Q: What does PBE give for BiScO3 (I4/mcm)?
A: The formation energy is -2.21 eV/atom.

Q: What does PBEsol give for TiS (Fm-3m)?
A: The density of states within about 0.2 eV of the Fermi level is 1.031 states/eV per atom and the mean Fermi velocity is 5.334 10⁵ m/s.

Q: What does MACE-MPA-0 (machine-learned potential) give for Mg2Ni3P (R-3m) ([0001] axis strained by +1.5%, remaining dimensions unchanged)?
A: The energy relative to the unstrained cell is 2.256 meV/atom and the uniaxial stress, positive in tension is 3.653 GPa.

Q: What does PBEsol give for h-ScN (uniaxial strain ∥ [0001]: -3%) (remark: without LO-TO splitting)?
A: The highest zone-center phonon frequency is 544 cm-1.
In experiments on ScN (Fm-3m), the highest zone-centre phonon is 340.7 cm⁻¹ (film, spectroscopic ellipsometry).

Task: estimate the mBJ result for ScBiAl2O6 (R3) (uniaxial strain ∥ [0001]: -0.8%).
Answer: mean electron effective mass 0.71 m_e

Q: What does MACE-MPA-0 (machine-learned potential) give for SrCd2Sb2 (P-3m1)?
A: The volume is 31.4 Å³/atom.
Experimentally, SrCd2Sb2 (P-3m1) has a volume of 30.04 Å³/atom (diffraction).

Q: What does BLYP give for Y2PtZn (P4/mmm) (+1% biaxial strain in the (001) plane)?
A: The density of states within about 0.2 eV of the Fermi level is 0.619 states/eV per atom, the mean Fermi velocity is 4.754 10⁵ m/s, the energy relative to the unstrained cell is 1.881 meV/atom and the mean in-plane stress, positive in tension is 1.339 GPa.

Task: estimate the GFN1-xTB (tight binding) result for In6PAs5 (Cm).
Answer: lowest optical phonon at the zone centre (negative if imaginary) 10.50 cm⁻¹

Q: What does r2SCAN+rVV10 give for ZrMoS4 (P-6m2)?
A: The shear modulus (Hill average) is 24.17 GPa, the Young's modulus (Hill average) is 62.23 GPa, the elastic constant C11 is 168.6 GPa, the elastic constant C12 is 69.94 GPa, the elastic constant C13 is 8.70 GPa and the elastic constant C33 is 44.57 GPa.

Q: What does r2SCAN give for LiLaTi2O6 (I-42m) (at 3 GPa) (remark: doubtful)?
A: The hole mass (harmonic mean over directions) is 2.341 m_e.

Q: What does PBE+D3(BJ) give for orthorhombic SiS2 (Ibam)?
A: The volume is 23.7 Å³/atom.
In the lab, SiS2 (Ibam) shows a volume of 24.65 Å³/atom (diffraction).

Q: What does PBE give for zinc-blende CdSe (F-43m) ((001)-plane biaxial strain: +2%, cell clamped out of plane)?
A: The lowest optical phonon at the zone centre (negative if imaginary) is 145.5 cm⁻¹.

Q: What does SevenNet-l3i5 (machine-learned potential) give for κ-carbide Co3AlC?
A: The volume is 10.3 Å³/atom.

Task: estimate the r2SCAN result for CsHgAs3O6 (R3) ((0001)-plane biaxial strain: +2%, cell clamped out of plane) (remark: doubtful).
Answer: mean electron effective mass 1.15 m_e

Task: estimate the rev-vdW-DF2 result for Pb3GeO4 (Cm).
Answer: density 8.748 g/cm³, mean distance to the nearest neighbour 2.125 Å, lattice constant a 5.063 Å, lattice constant b 4.921 Å, lattice constant c 11.56 Å and β of the conventional cell 91.23 °

Task: estimate the PBE result for Mg2PBr (P3m1) ((0001) biaxial strain, ε = -2.4%).
Answer: lowest optical phonon at the zone centre (negative if imaginary) 71.23 cm⁻¹

Task: estimate the r2SCAN result for a two-dimensional crystal of Bi2Se2Te (-1.6% in-plane biaxial strain).
Answer: electron affinity 4.34 eV

Task: estimate the LDA result for CuAlI3Br (Cm).
Answer: calculated band gap 0.43 eV

Task: estimate the PET-MAD-S 1.6 (machine-learned potential) result for Au3CuSn4 (P2/m).
Answer: volume 21.9 Å³/atom

Q: What does HSE06 give for CrMnP2S6 (C2) ((001) biaxial strain, ε = +1.5%)?
A: The net magnetic moment is 0.90 μB/atom.

Task: estimate the PBEsol result for Chevrel-phase BaMo6S8 ((0001) biaxial strain, ε = -1.6%).
Answer: energy relative to the unstrained cell 4.390 meV/atom and mean in-plane stress, positive in tension -2.320 GPa

Q: What does LDA give for CoPdNi2Si8 (Cm) (+1.6% biaxial strain in the (010) plane)?
A: The density of states within about 0.4 eV of the Fermi level is 0.244 states/eV per atom.

Task: estimate the r2SCAN result for MgTi4O8 (R-3m) ((0001) biaxial strain, ε = -1.6%).
Answer: strain normal to the (0001) plane 1.125 %

Q: What does PBE give for tetragonal perovskite BaTiO3 ((110) biaxial strain, ε = +2%)?
A: The energy relative to the unstrained cell is 6.989 meV/atom and the mean in-plane stress, positive in tension is 4.239 GPa.